{"compound": "PdSn", "space_group": "Pnma", "system": "-2% biaxial strain in the (100) plane", "method": "DFT (r2SCAN)", "mean atomic volume [Å³ per atom]": 19.2, "expt.": "unstrained PdSn (Pnma): volume = 18.74 Å³/atom (diffraction)"}